Computed values

[PBE0] gamma-Si3N4 [Fd-3m]: a = 7.711 angstrom [experiment: a = 7.738 Å (spinel-type high-pressure modification)]
[MS2] hexagonal Sc₃In [P6₃/mmc]: a = 6.380 angstrom, lattice constant c = 5.211 angstrom [experiment: a = 6.42, c = 5.18 Å (X-ray diffraction)]
[DFT-PBEsol] rutile NiF₂ [P4₂/mnm]: a = 4.634 angstrom, lattice constant c = 3.039 angstrom [experiment: a = 4.65, c = 3.083 Å (rutile)]
[vdW-DF-cx] Li₂GeO₃ [Cmc2₁]: a = 9.667 angstrom, b-axis length = 5.494 angstrom, lattice constant c = 4.874 angstrom [experiment: a = 9.634, b = 5.481, c = 4.843 Å (diffraction, on the paper's own axes)]
[r2SCAN+D4] WAl₄ [Cm]: a = 5.226 angstrom, b-axis length = 17.633 angstrom, lattice constant c = 5.182 angstrom, β = 99.69 deg
[revTPSS] PtSe2 [P-3m1]: a = 3.733 angstrom, lattice constant c = 5.313 angstrom [experiment: a = 3.724, c = 5.062 Å (trigonal, C6)]
[B3LYP] TlHgCl₃ [Pnma] (remark: it relaxed far from the starting structure): a = 10.462 angstrom, b-axis length = 4.635 angstrom, lattice constant c = 14.657 angstrom [experiment: a = 9.16, b = 4.355, c = 14.04 Å (powder X-ray diffraction, on the paper's own axes)]
[vdW-DF3-opt2] A15 Cr₃Ir: a = 4.628 angstrom [experiment: a = 4.668 Å (A15)]
[revPBE+D3] Ba₅In₄Te₄S₇ [Imm2]: a = 4.373 angstrom, b-axis length = 38.804 angstrom, lattice constant c = 7.288 angstrom [experiment: a = 4.376, b = 39.11, c = 7.345 Å (293 K, diffraction, on the paper's own axes)]
[DFT-PBEsol] alpha-MgH₂: a = 4.476 angstrom, lattice constant c = 3.008 angstrom [experiment: a = 4.518, c = 3.023 Å (300 K, synchrotron powder XRD)]
[LAK] Rh₂VSn [I4/mmm]: a = 4.237 angstrom, lattice constant c = 7.147 angstrom [experiment: a = 4.062, c = 7.291 Å (tetragonally distorted Heusler)]
[vdW-DF3-opt2] HoVO₄ [I4₁/amd]: a = 7.101 angstrom, lattice constant c = 6.257 angstrom [experiment: a = 7.123, c = 6.289 Å (zircon, powder XRD)]
[PBE+D3] beta-Ti₃Au [Pm3̄n]: a = 5.031 angstrom [experiment: a = 5.097 Å (A15)]
[revPBE+D3] BaB₆ [Pm3̄m]: a = 4.232 angstrom [experiment: a = 4.269 Å (simple cubic CsCl structure)]
[optB86b-vdW] YGa2 [P6/mmm]: a = 4.191 angstrom, lattice constant c = 4.067 angstrom [experiment: a = 4.217, c = 4.111 Å (diffraction)]
[SCAN] orthorhombic Ag₂CrO₄: a = 9.987 angstrom, b-axis length = 6.916 angstrom, lattice constant c = 5.501 angstrom [experiment: a = 10.063, b = 7.029, c = 5.54 Å (on the paper's own axes)]
[revPBE] marcasite-type RuP₂: a = 5.155 angstrom, b-axis length = 5.941 angstrom, lattice constant c = 2.912 angstrom [experiment: a = 5.117, b = 5.891, c = 2.871 Å (diffraction, on the paper's own axes)]
[r2SCAN+D4] tetragonal SrMoO₄: a = 5.394 angstrom, lattice constant c = 11.933 angstrom [experiment: a = 5.383 Å (powder X-ray diffraction)]
[r2SCAN+D4] HoMnO₃ [P6₃cm]: a = 6.066 angstrom, lattice constant c = 11.394 angstrom [experiment: a = 6.141, c = 11.412 Å (hexagonal)]
[r2SCAN+D3] Rh2FeSn [I4/mmm]: a = 4.114 angstrom, lattice constant c = 6.965 angstrom [experiment: a = 4.15, c = 6.91 Å]
[BLYP] BeI2 [I41/acd] (remark: it relaxed far from the starting structure): a = 14.060 angstrom, lattice constant c = 21.755 angstrom [experiment: a = 12.19, c = 21.325 Å (diffraction)]
[DFT-r2SCAN] Pb2MnO4 [P-421c]: a = 12.886 angstrom, lattice constant c = 5.128 angstrom [experiment: a = 12.773, c = 5.142 Å (diffraction)]
[optB88-vdW] nichromite (NiCr₂O₄): a = 8.311 angstrom [experiment: a = 8.32 Å (H1_1 (spinel type), diffraction)]
[PBE0] CeRhIn₅ [P4/mmm]: a = 4.675 angstrom, lattice constant c = 7.574 angstrom [experiment: a = 4.656, c = 7.542 Å (tetragonal)]